With DFT-PBEsol, we obtain for orthorhombic magnesium hafnium oxide MgHf₂O₅ [Cmcm, #63] a unit-cell parameter a of 3.935 Å, a lattice parameter b of 10.26 Å, a c of 10.36 Å, a theoretical density of 7.329 g cm⁻³, an average distance from each atom to its closest neighbor of 2.008 Å and a shortest Hf–X distance (X in the first shell) of 1.966 Å.

With DFT-PBE, we obtain for hexagonal yttrium manganese phosphide Y₂MnP₃ [P6₃/mmc, #194] a volume of 18.2 Å3/atom.

Calculations on chalcopyrite CuInTe₂ with DFT-PBE yield a volume of 31.3 Å3/atom. As measured, it has a volume of 29.33 Å³/atom (diffraction).

With DFT-PBEsol, we obtain for tetragonal Fe₃Pt₂Co₃ intermetallic [P4̄m2, #115] a net magnetization of 1.75 μB per atom.

Calculations on orthorhombic HfGeSi₂O₈ [Imm2, #44] (at 10 GPa) with DFT-PBEsol yield an effective mass of electrons of 0.42 m₀.

Calculations on orthorhombic tungsten boride WB₄ [Immm, #71] (+1.5% biaxial strain in the (001) plane, other dimensions held) with MACE-MPA-0 (machine-learned potential) (remark: without LO-TO splitting) yield an ω_max(Γ) of 807 cm-1.

Calculations on wurtzite ZnSe (+0.75% biaxial strain in the (0001) plane) with DFT-PBEsol yield a calculated Eg of 1.26 eV. When unstrained ZnSe (wurtzite, P63mc) is measured, the band gap is 2.8 eV (300 K, direct).

Calculations on InBN2 [P3m1] with DFT-PBEsol (remark: doubtful: the cell is unstable against strain in DFT) yield a C11 of 31.14 GPa, a C12 of 330.0 GPa, a C13 of 110.0 GPa, a C33 of 563.3 GPa and a C44 of 49.04 GPa.

With DFT-r2SCAN, we obtain for orthorhombic thorium osmium boride ThOs₂B₂ [Fddd, #70] (+1.5% biaxial strain in the (010) plane, other dimensions held) an electronic DOS in a window of about ±0.2 eV centered on the Fermi energy of 0.282 states/eV per atom, an E(ε) − E(0) of 10.31 meV/atom and a mean biaxial stress (tension positive) of 7.017 GPa.

Calculations on orthorhombic cadmium mercury zinc telluride CdHgZnTe₃ [Imm2, #44] (-1.5% biaxial strain in the (001) plane) with Stillinger-Weber (force field) yield a volume of 31.5 Å3/atom.

With DFT-PBE, we obtain for Sc2YN3 [P-3m1] a formation energy of -1.81 eV per atom.

With DFT-r2SCAN, we obtain for rutile TaO₂ [P4₂/mnm, #136] (at 6 GPa) a calculated Eg of 0.00 eV. As measured, TaO2 (P42/mnm) has a band gap of 0.3 eV (film, spectroscopic ellipsometry).